Calculated properties

La3Cu2Ge4 (C2/m) was studied in DFT (r2SCAN), where its minimum over directions of the phonon-limited resistivity ρ at 300 K (r2SCAN, with SOC correction if any) equals 47.57 μΩ-cm.
GeO2 (germania) (I-42d) was studied in hybrid DFT (HSE06), where its aa component of the lattice thermal conductivity tensor at 300 K (phonon Boltzmann equation, DFT-HSE06) equals 11.19 W m-1 K-1, its bb component of the lattice thermal conductivity tensor at 300 K (BTE with HSE06 force constants) equals 11.19 W m-1 K-1, its HSE06 κph(300 K) along the crystallographic c axis from the Peierls–Boltzmann equation equals 8.05 W m-1 K-1, its phonon mean free path at 50% cumulative lattice thermal conductivity at 300 K (BTE, HSE06) equals 22.5 nm, its κL,avg (300 K, isotopically pure, BTE, HSE06) equals 10.27 W m-1 K-1 and its Γ_4ph/Γ_total of heat-carrying modes (300 K, BTE, HSE06) equals 42.9 %. In the lab, GeO2 (P42/mnm) shows a thermal conductivity of 52.9 W/(m K) (film, 1100 nm, along c, 300 K, time-domain thermoreflectance).
Within r²SCAN+U, double perovskite TiNiLa2O6 (remark: without scattering by spins) is found to have an a-axis lattice thermal conductivity κ_lat at 300 K (r2SCAN+U, phonon BTE) of 4.52 W m-1 K-1, a b-axis lattice thermal conductivity κl at T = 300 K from Boltzmann transport theory at the r²SCAN+U level of 3.77 W m-1 K-1, a c-axis lattice thermal conductivity at 300 K from the Boltzmann transport equation with r2SCAN+U of 4.46 W m-1 K-1, a maximum directional κL at 300 K from the r2SCAN+U phonon Boltzmann transport equation of 4.53 W m-1 K-1 and a κl,avg (300 K, isotopically pure, BTE, r²SCAN+U) of 4.23 W m-1 K-1.
Within DFT (r2SCAN), CdCu2GeTeS3 (C2) (temperature: 300) is found to have a lattice contribution to the c-axis thermal conductivity at 300 K from Boltzmann transport theory at the r2SCAN level of 2.63 W m-1 K-1.
Within DFT (r2SCAN), the (110) surface of chalcopyrite magnesium germanium arsenide is found to have a surface energy σ of 0.67 J/m².
Ga7InAs8 (F-43m) was studied in r²SCAN+rVV10, where its total magnetic moment per atom equals 0.00 Bohr magnetons per atom.
Ga2FeSe4 (P-3m1) was studied in r²SCAN+rVV10, where its volume per atom equals 23.2 Å³/atom.
Within DFT (r2SCAN), RhBO3 (R-3c) is found to have a theoretical electronic band gap of 1.58 eV.
Within DFT (r2SCAN), the (10-14) surface of HgMgTe2 (R3m) is found to have a surface energy σ of 0.31 J/m².
Within DFT (r2SCAN), Be2MgSe3 (Cc) is found to have a bulk elastic modulus of 67 GPa.
Nb2Zr3Si3 (P63/mcm) was studied in DFT (r2SCAN), where its r2SCAN square-wire resistivity ρ (w = 8 nm, T = 300 K, any SOC correction included) equals 44.6 μΩ-cm, its Drude scattering time τ at 300 K equals 10.5 fs, its phonon-limited resistivity at 77 K from the Ziman formula (r2SCAN, including any spin-orbit correction) equals 7.96 μΩ-cm, its r2SCAN plasma frequency equals 2.79 eV, its (1/ρ)(dρ/dT) of the phonon-limited resistivity at 300 K in r2SCAN with any SOC correction equals 0.376 % per K and its resistivity anisotropy ρ_max/ρ_min (r2SCAN, with any spin-orbit correction) equals 2.53.
Within r²SCAN, from the Fermi surface, Cu2PSe3 (Imm2) is found to have a ⟨ωp⟩ of 2.88 eV.
Within DFT (r2SCAN), Ti4In3 (I4/mmm) is found to have a theoretical electronic band gap of 0.00 eV.
Within DFT (r2SCAN), Ga2CdSe3 (C2/m) is found to have a theoretical Eg (direct) of 1.50 eV.
Al3Fe7 (C2/m) was studied in DFT (r2SCAN), where its volume per atom equals 12.3 Å³/atom.
Within HSEsol, wurtzite magnesium telluride (remark: without LO-TO splitting) is found to have a highest Γ-point phonon frequency of 266 1/cm.
Within r²SCAN+U, Cu11Y6O24 (P-1) is found to have a phonon mean free path at 50% cumulative lattice thermal conductivity at 300 K (BTE, r2SCAN+U) of 88.6 nm and a r2SCAN+U BTE 4ph share of heat-carrying phonon scattering at T = 300 K of 2.9 %.
Within DFT (r2SCAN), InCoHf2 (Fm-3m) is found to have a volumetric mass density of 11.71 g/cm³ and a Fermi-level density of states of 0.11 per eV per atom.
Zr5As2Te4 (R-3m) was studied in r²SCAN+D4, where its total magnetic moment per atom equals 0.00 Bohr magnetons per atom.
MgSb4O9 (P2/c) was studied in r²SCAN, at 300 K with vibrations, where its V(300 K) from r2SCAN with phonon contributions equals 13.38 Å³/atom.
RuMgLaBaO6 (R3) was studied in hybrid DFT (HSE06), where its theoretical Eg (direct) equals 2.54 eV and its theoretical band gap with SOC equals 2.46 eV.
RbPbIO6 (P6322) (gap: own, wavelength: 589, thickness: 500) was studied in r²SCAN with independent particles and r²SCANh's gap, where its spread in the absorption edge across light polarizations equals 0.01 eV, its absorption coefficient at 589 nm equals 0.00 per μm, its maximum theoretical power conversion efficiency (PCE) of a solar absorber layer 500 nm thick equals 1.0 %, its IPA optical dielectric constant equals 3.28 and its V-number equals 20.9.
Within HSE06+D3, Ga2SbAs (I-42d) is found to have a volume per atom of 24.7 Å³/atom.
LaHS (P63/mmc) was studied in Boltzmann equation in r²SCAN, where its relative coherence contribution to the lattice thermal conductivity at 300 K (BTE, r2SCAN) equals 0.38 %, its max/min LTC anisotropy at 300 K (DFT-r2SCAN + BTE) equals 1.30, its κ_lat along the lowest-conductivity axis (T = 300 K, r²SCAN) equals 10.0 W m-1 K-1, its ⟨Γ/ω⟩ (phonon BTE, r2SCAN, 300 K) equals 0.74 % and its BTE-calculated mean phonon thermal conductivity κph at 300 K using the r²SCAN functional equals 12.03 W m-1 K-1.